Compound  Space group  Case  Method  Remark  Result  expt.
InAl2PAs2  Cm, monoclinic  -  DFT (PBEsol)  -  bulk modulus B 71 GPa  -
RhCuAl6  Fm-3m, cubic  -  hybrid DFT (HSE06)  -  calculated Eg 0.00 eV  -
Sn2PtS6  P-3m1, trigonal  -  DFT (LDA)  -  volume per atom 20.0 Å³ per atom  -
NaSr2AsO  P4/mmm, tetragonal  -  DFT (PBEsol)  -  elastic constant C13 19.72 GPa; elastic constant C33 106.6 GPa; elastic constant C44 35.92 GPa; Poisson's ratio (Hill) 0.196; polycrystalline longitudinal elastic wave velocity vl 4.990 km/s; polycrystalline transverse sound velocity 3.069 km/s  -
wurtzite Si0.5Ge0.5  P63mc, hexagonal  pressure: 4 GPa  r2SCANh  -  calculated minimum direct band gap 1.416 eV  -
Y2PdAg  P4/mmm, tetragonal  -  DFT (LDA)  -  lowest zone-center optical phonon frequency (negative if imaginary) 86.61 cm⁻¹  -
α-silicon nitride  P31c, trigonal  +1.5% biaxial strain parallel to (11-20)  HSEsol  -  calculated minimum direct band gap 6.132 eV  unstrained Si3N4 (P31c): optical gap 5.6 eV (powder, diffuse reflectance edge)
Fr2AgAuS2  C2/m, monoclinic  -  DFT (r2SCAN)  -  average electronic part of the relative permittivity 4.073; long-wavelength refractive index n∞ averaged over polarisation directions 2.018  -
CsNa2I3  P-3m1, trigonal  -  DFT (LDA)  -  formation energy -1.85 eV per atom  -
CsZnAgSe2  Cmme, orthorhombic  -  DFT (LDA)  -  volume per atom 27.0 Å³ per atom  -
wurtzite boron arsenide  -  pressure: 16 GPa  DFT (r2SCAN)  without LO-TO splitting  highest-frequency Γ mode without LO–TO splitting 793 cm⁻¹  BAs (zinc blende, F-43m) at ambient pressure: highest zone-centre phonon 697.7 cm⁻¹ (single crystal, Raman spectroscopy)
InAu2Sb  R-3m, rhombohedral  -  DFT (r2SCAN)  -  lowest zone-center optical phonon frequency (negative if imaginary) 80.36 cm⁻¹  -
Hf2SnPtSe8  P2/m, monoclinic  -  BEEF-vdW  -  mean density of states in a window of roughly ±0.4 eV centred on EF 0.291 states/eV per atom  -
LaYCu2Ge2  P-3m1, trigonal  -  vdW-DF2  -  formation energy -0.64 eV per atom  -
Na2TiO3  C2/c, monoclinic  -  r2SCAN+D3(BJ)  without LO-TO splitting  highest-frequency Γ mode without LO–TO splitting 806 cm⁻¹  -
MgScPdIn  F-43m, cubic  -  DFT (LDA)  -  volume per atom 18.0 Å³ per atom  -
NbRuCuAl  F-43m, cubic  -  hybrid DFT (HSE06)  -  calculated Eg 0.00 eV  -
potassium tantalum oxide  Pm-3m, cubic  +5.4% shear, axes [001] and [110]  DFT (PBEsol)  -  strain energy 11.50 meV atom⁻¹; stress in shear 5.396 GPa  -
ordered SnSb0.5As2.5  Fmm2, orthorhombic  -  hybrid DFT (HSE06)  -  calculated Eg 0.00 eV  -
Cu2BrI  P42cm  -  PBEsol+D3(BJ)  -  lowest zone-center optical phonon frequency (negative if imaginary) -58.39 cm⁻¹  -
Co2Zn2Si  P-3m1, trigonal  at the lattice parameters of Co2Al2Si  hybrid DFT (HSE06)  -  calculated Eg 0.00 eV  -
GaBP2  P-4m2  -  DFT (PBEsol)  -  bulk modulus B 118 GPa  -
CoPt4Ni  P4/mmm, tetragonal  uniaxial [100] strain of +0.75%  HISS  -  calculated Eg 0.00 eV  -
Ga3AlN4  P3m1  -2.4% biaxial strain in the (0001) plane  DFT (r2SCAN)  -  volume per atom 10.8 Å³ per atom  -
Heusler FeCo2Ge  -  uniaxial strain ∥ [110]: +2.4%, transverse dimensions constant  SevenNet-0 (machine-learned potential)  without LO-TO splitting  highest-frequency Γ mode without LO–TO splitting 223 cm⁻¹  -
RbScTe2  R-3m  -0.5% uniaxial strain along [1-100]  DFT (r2SCAN)  -  low-frequency dielectric constant 13.8  -
ScIn2N3  Cmc21  -  DFT (PBEsol)  without LO-TO splitting  highest-frequency Γ mode without LO–TO splitting 620 cm⁻¹  -
hexagonal Mn3Ge  P63/mmc, hexagonal  uniaxial strain ∥ [0001]: -2.25%, transverse dimensions constant  MACE-MPA-0 (machine-learned potential)  -  lowest zone-center optical phonon frequency (negative if imaginary) 84.38 cm⁻¹  -
AlSiS  R-3m, rhombohedral  -  RPA@r2SCAN  doubtful: it includes the strain energy of another functional's geometry  formation energy -0.80 eV per atom  -
Mg2Pd2Al  Immm, orthorhombic  uniaxial [001] strain of +1%  DFT (PBEsol)  without LO-TO splitting  highest-frequency Γ mode without LO–TO splitting 377 cm⁻¹  -
CsRbSrSe2O8  R3m, rhombohedral  -  DFT (r2SCAN)  -  volume per atom 17.1 Å³ per atom  -
Mg2Al3InSe8  R-3m, rhombohedral  -  DFT (PBEsol)  -  formation energy -0.88 eV per atom  -